crystal, symmetry, case, theory, remark, result, measured
LaTaO4, Cmc21, "-3.6% biaxial strain in the (010) plane, other dimensions held", PBEsol, -, lowest zone-centre optic mode frequency (negative when imaginary) 77.91 1/cm; mean electronic dielectric constant ε∞ 5.221; directionally averaged long-wavelength refractive index 2.285, "unstrained LaTaO4 (monoclinic P21/c): electronic permittivity 4.63 (ceramic, 300 K, infrared reflectivity fit)"
PtAgCu2, "Fm-3m, cubic", -, HSE06, -, calculated band gap Eg 0.0 eV, -
CaSiF6 (calcium silicofluoride), "Fm-3m, cubic", -, r2SCAN+D4, -, static k value 4, -
Ti3Si4C7, "R3m, rhombohedral", -, AM05, -, calculated lowest direct band-gap energy E_dir 1.176 eV, -
InAl6Sb7, R3m, -, r²SCAN, -, average volume per atom 30 Å^3/atom, -
InP, P42/mnm, -, PET-OMAD-S (machine-learned potential), -, mean κ_lat (T = 300 K) 21.03 W m⁻¹ K⁻¹; lattice contribution to the thermal conductivity normal to the c axis at 300 K 18.86 W m⁻¹ K⁻¹; c-axis κ_lat at 300 K 25.37 W m⁻¹ K⁻¹; average κL at 300 K (isotopically pure) 21.10 W m⁻¹ K⁻¹, "InP (cubic, F-43m): thermal conductivity 70 W/(m K); InP (phase not stated): thermal conductivity 0.68 W/(cm K) (substrate, typical value); InP (zincblende, F-43m): thermal conductivity 68 W/(m K) (298 K)"
Y4PdZn2Al, "R-3m, rhombohedral", -, PBEsol, -, lowest zone-centre optic mode frequency (negative when imaginary) 66.55 1/cm; e-ph resistivity at 300 K (I ∥ ab) 44.61 μΩ-cm; phonon resistivity ρph parallel to c at T = 300 K 46.44 μΩ-cm; e-ph coupling constant 0.350; mean free path le of conduction electrons at 300 K 4.864 nm, -
ScSe, P-6m2, -, PBEsol, -, ab-plane ρ × λ 9.234 10⁻¹⁶ Ω m²; out-of-plane (c-axis) ρλ product 13.34 10⁻¹⁶ Ω m², -
In4AlN4Sb, R3m, -, r²SCAN, without LO-TO splitting, maximum zone-center phonon frequency (no LO-TO splitting) 732 1/cm, -
ZrTaGa4Al6, I-42m, -, r²SCAN, -, formation energy from the elements -0.2 eV per atom, -
ordered In0.5Al0.25Ga0.25As0.5Sb0.5, "Pm, monoclinic", -3% biaxial strain in the (001) plane, PBEsol, -, E_strain 16.14 meV atom⁻¹; mean biaxial stress (tension positive) -3.118 GPa, -
ScInN2, Pmma, -, rev-vdW-DF2, doubtful, hole eff. mass (directional harmonic avg.) 0.759 mₑ, -
TaPtRhZn, "I-4m2, tetragonal", -, PBEsol, -, lowest zone-centre optic mode frequency (negative when imaginary) 132.0 1/cm; e-ph resistivity at 300 K (I ∥ ab) 42.81 μΩ-cm; phonon resistivity ρph parallel to c at T = 300 K 14.65 μΩ-cm; e-ph coupling constant 0.200; mean free path le of conduction electrons at 300 K 14.00 nm, -
CrVCoSi, "F-43m, cubic", -, r²SCAN, -, isotropic shear modulus μ (Hill approximation) 138.2 GPa; VRH Young's modulus 350.7 GPa; elastic constant C11 441.2 GPa; elastic constant C12 158.8 GPa; elastic constant C44 136.2 GPa; polycrystalline Poisson's ratio ν (Hill average) 0.269, -
ZnHOF, "Pmn21, orthorhombic", -, AFQMC, -, cohesive energy (E_coh) 3.682 eV per atom, -
ordered CsSbS0.5Te1.5, "P1, triclinic", -, PBEsol, -, "speed of sound (shear waves, polycrystal) 1.041 km s⁻¹; Debye temperature ΘD from the average sound velocity 99.86 K", -
Ca2PdNiZn, "Imm2, orthorhombic", +3% biaxial strain in the (001) plane, r²SCAN, -, lattice parameter along the a axis 4.308 Å; b-axis lattice constant 9.003 Å; c-axis lattice parameter 5.357 Å; density ρ 4.966 g/cm3; avg. NN distance rNN 2.723 Å; shortest Pd–neighbor distance in the first coordination shell 2.620 Å, -
MgZn2O3, "P3m1, trigonal", +1% biaxial strain in the (0001) plane, r²SCAN, -, lattice parameter along the a axis 3.260 Å; c-axis lattice parameter 7.812 Å; density ρ 4.691 g/cm3; avg. NN distance rNN 1.976 Å; shortest Zn–neighbor distance in the first coordination shell 1.979 Å; distance from Zn to its farthest first-shell neighbor 1.991 Å, -
Be2CdHgTe4, I-4, -, r2SCAN0, -, calculated lowest direct band-gap energy E_dir 2.856 eV, -
CdZn2Se3, "Imm2, orthorhombic", at 2 GPa, r²SCAN, -, lowest zone-centre optic mode frequency (negative when imaginary) 48.24 1/cm; mean electronic dielectric constant ε∞ 6.451; directionally averaged long-wavelength refractive index 2.540, -
MgZr3O, "Pm-3m, cubic", -, MACE-MPA-0 (machine-learned potential), -, "longitudinal wave velocity of the polycrystalline aggregate 5.915 km s⁻¹; speed of sound (shear waves, polycrystal) 3.252 km s⁻¹; Debye temperature ΘD from the average sound velocity 407.7 K", -
Cs3RbTe2, P-4m2, -, LDA, -, lowest zone-centre optic mode frequency (negative when imaginary) 37.26 1/cm; mean electronic dielectric constant ε∞ 3.783; directionally averaged long-wavelength refractive index 1.945; birefringence (ne − no) 0.001, -
PbLaO2F, "P21/m, monoclinic", -, PBEsol, -, hole eff. mass (directional harmonic avg.) 1.248 mₑ; isotropic shear modulus μ (Hill approximation) 20.72 GPa; VRH Young's modulus 53.21 GPa; polycrystalline Poisson's ratio ν (Hill average) 0.284; longitudinal wave velocity of the polycrystalline aggregate 3.181 km s⁻¹, -
LaAg2GaS4, "I-4, tetragonal", -, MS-B86bl, -, electron effective mass m* 0.35 mₑ, -